compound & space group & system & theory & result & measured \\
\hline
K$_2$CrOF$_5$ & Cmcm, #63 & - & r2SCAN+U & average volume per atom 15.0 Å3/atom & - \\
AgBi$_3$S$_5$ & C2/m, #12 & - & r2SCAN+rVV10 & D$_{calc}$ 6.76 g/cm^3; energy above the lowest-energy combination of other phases -2 meV atom⁻¹; cohesive energy 3.31 eV/atom & density = 6.79 g/cm³ (pavonite, X-ray density from cell) \\
Li$_2$BeF$_4$ (FLiBe) & I$\bar{4}$2d, #122 & - & r²SCAN & average volume per atom 9.8 Å3/atom & Li2BeF4 (R-3): volume = 10.82 Å³/atom (diffraction) \\
Cu2PtTe2I2 & P-3m1 & - & r2SCAN+rVV10 & D$_{calc}$ 7.39 g/cm^3; cohesive energy 3.45 eV/atom & - \\
BiSeI & P3m1 & - & r²SCAN & average volume per atom 36.6 Å3/atom & BiSeI (Pnma): volume = 32.34 Å³/atom (293 K, diffraction) \\
Li$_4$CdSn$_2$S$_7$ & Cc, #9 & - & r²SCAN & D$_{calc}$ 3.15 g/cm^3; energy above the lowest-energy combination of other phases 1 meV atom⁻¹; cohesive energy 3.50 eV/atom & density = 3.208 g/cm³ (monoclinic, X-ray density) \\
Bi$_2$O$_3$ (bismuth oxide) & Pccn, #56 & - & PBE & D$_{calc}$ 7.71 g/cm^3; energy above the lowest-energy combination of other phases 15 meV atom⁻¹; cohesive energy 4.06 eV/atom & Bi2O3 (P21/c): cohesive energy = 1735.6 kJ/mol, or 3.5977 eV per atom (298 K, standard enthalpy of atomisation); Bi2O3 (bismite, P21/c): density = 9 g/cm³ \\
BaTa$_2$O$_6$ (barium metatantalate) & Fm$\bar{3}$m, #225 & - & r²SCAN & D$_{calc}$ 7.79 g/cm^3; cohesive energy 7.10 eV/atom & BaTa2O6 (hexagonal, P6/mmm): density = 7.65 g/cm³ (experimental density) \\
CsKPt$_2$Te$_4$ & Cm, #8 & - & r2SCAN+rVV10 & D$_{calc}$ 6.94 g/cm^3; energy above the lowest-energy combination of other phases 76 meV atom⁻¹; cohesive energy 3.68 eV/atom & - \\
BaAgGe & R32 & - & r²SCAN & D$_{calc}$ 6.37 g/cm^3; energy above the lowest-energy combination of other phases 58 meV atom⁻¹; cohesive energy 3.38 eV/atom; electronic DOS g(E$_F$) 0.49 per eV per atom & - \\
Tl$_3$Ti$_2$F$_{11}$ & I4/mmm, #139 & - & r²SCAN & net magnetic moment μ 0.00 μB per atom & - \\
Mg2MnAs2 & Ibam & - & r²SCAN & theoretical energy band gap 0.17 eV & - \\
AcCuCl$_4$ & P4/nbm, #125 & - & r2SCAN+rVV10 & average volume per atom 25.0 Å3/atom & - \\
ordered Ba$_{0.5}$Ca$_{0.5}$Cl$_2$ & C2/c, #15 & - & r2SCAN+rVV10 & D$_{calc}$ 2.97 g/cm^3; energy above the lowest-energy combination of other phases 28 meV atom⁻¹; cohesive energy 4.51 eV/atom & - \\
Y3NiIr2Sn3 & P-62m & no spin & r²SCAN & modulus of rigidity 36 GPa; E-modulus 99 GPa & - \\
Tl$_2$Hg$_2$Se$_3$S & P1, #1 & - & r2SCAN+rVV10 & volumetric elastic modulus 25 GPa; modulus of rigidity 12 GPa; E-modulus 30 GPa & - \\
KMn$_4$AsS$_3$ & P4/mmm, #123 & - & r²SCAN & D$_{calc}$ 3.18 g/cm^3; cohesive energy 3.80 eV/atom & - \\
KBiHf$_2$O$_6$ & P2$_1$/m, #11 & - & PBE & net magnetic moment μ 0.00 μB per atom & - \\
Tl2AgAsSe4 & I-42m & - & HSE06 & theoretical direct band gap 1.01 eV & - \\
Co$_2$O(PO$_4$) & Pnnm, #58 & - & r2SCAN+U & ΔH$_f$ -1.79 eV/atom & - \\
LiAlS$_2$ (lithium aluminum disulfide) & P4$_1$2$_1$2, #92 & - & r²SCAN & D$_{calc}$ 1.99 g/cm^3; energy above the lowest-energy combination of other phases 31 meV atom⁻¹; cohesive energy 4.21 eV/atom & - \\
Y3Pt7Al2 & R-3m & - & PBE & ΔH$_f$ -1.09 eV/atom & - \\
Ag$_2$Se (silver selenide) & P6$_3$/mmc, #194 & - & PBE & D$_{calc}$ 1.97 g/cm^3; energy above the lowest-energy combination of other phases 150 meV atom⁻¹; cohesive energy 2.50 eV/atom & Ag2Se (P212121): density = 8 g/cm³, cohesive energy = 2.91 eV per atom (heats of formation) \\
NaBeAs & I4$_1$md, #109 & no spin & r²SCAN & modulus of rigidity 34 GPa; E-modulus 86 GPa & - \\
La$_2$NbReN$_6$ & P2$_1$, #4 & - & r2SCAN+rVV10 & net magnetic moment μ 0.00 μB per atom & - \\
TlPbPS$_4$ & Pnma, #62 & - & DD-r2SCANH with spin-orbit coupling & theoretical energy band gap 2.81 eV & - \\
Sr$_2$MnSnO$_6$ & I4/m, #87 & - & r²SCAN & average volume per atom 12.1 Å3/atom & - \\
NaBaInSb$_2$ & I$\bar{4}$m2, #119 & - & r2SCAN+rVV10 & D$_{calc}$ 5.44 g/cm^3; energy above the lowest-energy combination of other phases 31 meV atom⁻¹; cohesive energy 3.06 eV/atom; electronic DOS g(E$_F$) 0.01 per eV per atom & - \\
LiOH (lithium hydroxide) & Cc, #9 & - & r2SCAN+rVV10 & ΔH$_f$ -1.58 eV/atom & LiOH (P4/nmm): formation enthalpy = -484.93 kJ/mol (298.15 K) \\
Rb2AuAs & Cmcm & - & HSEsol & net magnetic moment μ 0.00 μB per atom & - \\
TcBr$_4$ (technetium tetrabromide) & P2/m, #10 & - & r2SCAN+rVV10 & D$_{calc}$ 5.00 g/cm^3; cohesive energy 3.03 eV/atom; electronic DOS g(E$_F$) 0.245 per eV per atom & - \\
I & P41212 & - & PBE & net magnetic moment μ 0.00 μB per atom & - \\